First-principles data

MgZn2CdTeSSe2 (Pm); r2SCAN; enthalpy of formation -0.89 eV/atom
Ca2Pd2Ag (Immm); PBEsol; λe-ph 0.141; mean free path of electrons at 300 K 24.31 nm
ZrNiSi (Imma); SevenNet-l3i5 (machine-learned potential); atomic volume 14.3 A^3/atom
Hg2Zn4S5Se (R3m), (0001) plane strained biaxially by +2%; HSE06; εzz (z normal to the (0001) plane) -1.367 %
In3AlP3As (Cm), in the In3AlP3Sb lattice; LDA; calculated direct band gap 0.305 eV
defect stannite cadmium indium telluride; TM; calculated bandgap energy 0.85 eV [expt.: CdIn2Te4 (I-4): band gap = 1.26 eV]
Ga2Al2PAs3 (Fmm2), (001) plane strained biaxially by -1.5%; PET-OMat-S (machine-learned potential); strain energy per atom 3.501 meV per atom; half-trace of the in-plane stress tensor (compression negative) -1.681 GPa
Ti4C (I41/amd); PBEsol; elastic stiffness coefficient c33 214.9 GPa; elastic stiffness coefficient c44 16.36 GPa; νH 0.376
La3Au3SbP2H3 (R3); PBEsol; elastic stiffness coefficient c33 106.5 GPa; elastic stiffness coefficient c44 54.92 GPa; νH 0.269; longitudinal wave velocity of the polycrystalline aggregate 4.114 km/s; isotropic aggregate VS 2.314 km/s; Debye characteristic temperature from elastic data 291.7 K
K2PtAs2 (Cmcm); PBEsol; enthalpy of formation -0.47 eV/atom
ScGaCu2O4 (P-6m2), m/n superlattice, m = 2, n = 2; r2SCAN; isotropic average of the lattice thermal conductivity tensor at 300 K 14.31 W/(m·K); κL (⊥ c, 300 K) 11.91 W/(m·K); c-axis κ_lat at 300 K 19.12 W/(m·K); mean phonon thermal conductivity κph at 300 K, excluding phonon-isotope scattering 14.49 W/(m·K)
ZrSi4C2Ge3 (Imm2); r2SCAN; lowest zone-center optical phonon frequency (negative if imaginary) 87.25 cm-1
Sr3Sc2Au2O5Se2 (I4/mmm); PBEsol; atomic volume 16.5 A^3/atom
HgS (P63mc); LDA; atomic volume 24.8 A^3/atom [expt.: HgS (F-43m): volume = 25.05 Å³/atom (diffraction)]
Ir2PdPtO8 (Immm); MACE-MPA-0 (machine-learned potential); highest phonon frequency at q = 0 for the cell used in the calculation 595.3 cm-1
HfTaCoNi (Amm2); r2SCAN-L; enthalpy of formation -0.33 eV/atom
K2ScSbS4 (P2/m); optB86b-vdW; hole eff. mass (directional harmonic avg.) 0.610 mₑ
ordered Hg0.2Zn0.8Te (R3m), under 1 GPa; Stillinger-Weber (force field); atomic volume 28.8 A^3/atom
TiCuZnCd (Pmmm); r2SCAN (remark: without LO-TO splitting); highest phonon wavenumber at q = 0 (without LO–TO splitting) 263 cm-1
Zn2SnGeP4 (I-4); HSE06; enthalpy of formation -0.26 eV/atom
CaRu2GeAs (I4mm); PET-OMat-S (machine-learned potential); atomic volume 18.4 A^3/atom
NiCu3 (Pmmm); r2SCAN; DOS within ~0.2 eV of EF 0.508 states/eV per atom; average electron speed at the Fermi level 4.808 10⁵ m/s; ħω_p (directional average) 6.092 eV; (ρλ)_avg over directions 8.293 10⁻¹⁶ Ω m²; E − E(I4/mmm) -0.69 meV per atom
BeCd3Te2Se2 (Cmm2); BEEF-vdW; CBM effective mass 0.10 mₑ
chalcopyrite MgSiAs2 (I-42d), +3.6% shear strain between [001] and [100]; r2SCAN; average nearest-neighbor distance 2.416 angstrom; min. As–1NN distance 2.347 angstrom; longest As–neighbour distance in the first coordination sphere 2.630 angstrom
Y2PdAg (P4/mmm), (110) plane strained biaxially by +2%; PBEsol (remark: without LO-TO splitting); highest phonon wavenumber at q = 0 (without LO–TO splitting) 166 cm-1
Sn2Ge2Se3Te (Pm); rVV10; hole eff. mass (directional harmonic avg.) 0.333 mₑ; G_VRH 14.34 GPa; E_VRH 36.45 GPa; νH 0.271
RhNi4Al5 (P4/mmm); HSE06 (remark: doubtful: it includes the strain energy of another functional's geometry); enthalpy of formation -0.84 eV/atom
La2ZnTiO6 (R-3); r2SCAN+D3(BJ)-ATM; calculated direct band gap 3.457 eV [expt.: La2ZnTiO6 (P21/c): band gap = 3.9 eV (powder, diffuse reflectance)]
HfZr3Cu2 (P4mm); PBEsol; DOS within ~0.2 eV of EF 0.590 states/eV per atom; G_VRH 51.91 GPa; E_VRH 136.4 GPa; elastic stiffness coefficient c11 195.4 GPa; elastic stiffness coefficient c12 72.33 GPa; elastic stiffness coefficient c13 100.0 GPa
orthorhombic caesium lead bromide, +1.2% axial strain in the [100] direction; r2SCAN; lattice parameter along the a axis 9.970 angstrom; b 4.593 angstrom; c 16.88 angstrom; crystal density 4.983 g cm⁻³; average nearest-neighbor distance 3.118 angstrom; min. Pb–1NN distance 2.865 angstrom [expt.: CsPbBr3 (perovskite, Pnma): a = 5.874 Å (on the paper's own axes); unstrained CsPbBr3 (orthorhombic, Pnma): density = 4.87 g/cm³ (300 K)]
SrPdCd4 (P-6m2); PET-OMat-S (machine-learned potential); G_VRH 20.58 GPa; E_VRH 54.43 GPa; elastic stiffness coefficient c11 72.58 GPa; elastic stiffness coefficient c12 37.13 GPa; elastic stiffness coefficient c13 37.46 GPa; elastic stiffness coefficient c33 92.39 GPa
Na3Ag3Sb2 (R-3m); M08-SO; calculated direct band gap 2.780 eV